First-principles data

Within r2SCAN meta-GGA, substitutional Ga on the Ge site in hexagonal GeSiCSn (P6$_{3}$mc) (1 in 8) is found to have an electronic DOS in a window of about ±0.4 eV centered on the Fermi energy of 0.085 states/eV per atom.

rhombohedral Sb2Se3 (R-3m) was studied in PBE+D3(BJ), where its unit-cell edge length a equals 4.027 Å, its c equals 28.04 Å, its D$_{calc}$ equals 6.079 g/cc, its avg. NN distance r$_{NN}$ equals 2.837 Å and its average interlayer distance d equals 9.347 Å. Experiment gives Sb2Se3 (R-3m) a = 4.02 Å (film, 15 nm, RHEED). Experiment gives Sb2Se3 (orthorhombic, Pnma) a density of 5.81 g/cm³ (298 K).

A (111)-oriented surface of B32 LiCd (3.9 Å film) was studied in GGA-PBE, where its electronic DOS in a window of about ±0.2 eV centered on the Fermi energy equals 0.520 states/eV per atom.

trigonal ordered In$_{0.5}$Al$_{0.5}$P$_{0.5}$As$_{0.5}$ (P3m1) was studied in GFN1-xTB (tight binding), where its V/N equals 23.6 Å³/atom.

Neutral Ge on the Si site in rhombohedral ordered Sn$_{0.25}$Si$_{0.25}$Ge$_{0.5}$ (R3m) (28-atom cell) was studied in GGA-PBEsol, where its electronic DOS in a window of about ±0.4 eV centered on the Fermi energy equals 0.070 states/eV per atom.

trigonal Zn$_{3}$SSe$_{2}$ (P3m1) was studied in GGA-PBEsol, where its unit-cell edge length a equals 3.916 Å and its c equals 9.603 Å.

The (111) surface of LaIn3 (Pm-3m) (5.4 Å film) was studied in GGA-PBEsol, where its E$_{vac}$ − E$_{F}$ equals 3.46 eV.

Within rev-vdW-DF2, substitutional Br on the Se site (site 2 of 3) in trigonal ordered MoS$_{0.5}$Se$_{1.5}$ (P3m1) (1 in 12) is found to have a unit-cell edge length a of 3.270 Å, a c of 12.84 Å, an average bond length at the dopant site (3 nearest neighbors) of 2.651 Å and a volumetric strain based on volume per atom of 0.136 %.

Within GGA-PBE, a film, in (001) orientation, of NiSi (about 8 Å thick) is found to have a unit-cell edge length a of 3.351 Å, a unit-cell edge length b of 5.190 Å, an avg. NN distance r$_{NN}$ of 2.283 Å and a vertical distance between the top and bottom atoms of 7.138 Å.

Within r2SCAN meta-GGA, hexagonal ordered Sr$_{3}$Al$_{0.5}$Ga$_{0.5}$N$_{3}$ (P$\bar{6}$) is found to have a unit-cell edge length a of 7.585 Å and a c of 5.389 Å.

Ga substituting for Ge in GeSb2Te4 (R-3m) (1 in 4) was studied in r2SCAN meta-GGA, where its unit-cell edge length a equals 4.287 Å, its c equals 39.26 Å, its average bond length at the dopant site (6 nearest neighbors) equals 2.922 Å and its volumetric strain based on volume per atom equals -0.383 %.

Within HSE06 hybrid DFT, a (11$\bar{2}$0)-oriented surface of rhombohedral K$_{4}$ZnP$_{2}$ (R$\bar{3}$m) (14.2 Å film) is found to have a calculated band gap E$_{g}$ of 1.00 eV.

A (101)-oriented surface of ThCr2Si2-type BaRh$_{2}$As$_{2}$ (3.8 Å film) was studied in r2SCAN meta-GGA, where its γ$_{surf}$ equals 1.00 J/m^2.

rhombohedral ordered Na$_{0.5}$Li$_{0.5}$NbO$_{3}$ (R3) was studied in PW91, where its compression modulus equals 101 GPa.

Within GGA-PBEsol, substitutional Zr on the Ti site (site 4 of 4) in rhombohedral Ti$_{7}$CN$_{6}$ (R$\bar{3}$m) (14.3% Zr) is found to have an electronic DOS in a window of about ±0.4 eV centered on the Fermi energy of 0.366 states/eV per atom.

Within GGA-PBE, monoclinic ordered NiGe$_{0.5}$Si$_{0.5}$ (P2$_{1}$/m) is found to have a V/N of 13.0 Å³/atom.

Within GGA-PBEsol, Zn substituting for Al in GaAlP2 (I-42d) (1 in 8) is found to have a substitution energy E$_{sub}$ of 1.38 eV.

rhombohedral ordered In$_{0.5}$Ga$_{0.5}$Se (R3m) was studied in PBE+D3(BJ), where its V/N equals 26.7 Å³/atom.

A 2D form of tetragonal RuPd$_{4}$AlI$_{2}$ (I4/mmm) (1 layer) was studied in DFT-LDA (remark: doubtful: it includes the strain energy of another functional's geometry), where its enthalpy of formation equals -0.37 eV/atom.

Within GGA-PBEsol, substitutional S on the P site in tetragonal BaPd$_{2}$PAs (P4/mmm) (25% S) (remark: doubtful) is found to have an electronic DOS in a window of about ±0.4 eV centered on the Fermi energy of 0.421 states/eV per atom.

Within AM05, a neutral C interstitial in rhombohedral TiTaCN (R3m) (28-atom cell) is found to have an electronic DOS in a window of about ±0.4 eV centered on the Fermi energy of 0.339 states/eV per atom.

A film, in (10$\bar{1}$0) orientation, of GaN (about 8 Å thick) was studied in HSE06@PBE, where its calculated band gap E$_{g}$ equals 2.86 eV.

Within DFT-LDA, a (11$\bar{2}$0)-oriented surface of hexagonal ScBC (P6$_{3}$/mmc) (4.4 Å film) (remark: doubtful: it includes the strain energy of another functional's geometry) is found to have a γ$_{surf}$ of 2.87 J/m^2.

D023 HfAl$_{3}$ was studied in GGA-PBE, where its electronic DOS in a window of about ±0.2 eV centered on the Fermi energy equals 0.293 states/eV per atom.